{"formula": "Ga2SeTe", "sg": "R3m, rhombohedral", "xc": "HSEsol", "calculated E_gap [eV]": 1.1, "measured": "GaTe0.5Se0.5 (alloy, monoclinic, C2/m): band gap = 1.8 eV (nanostructure, photoluminescence)"}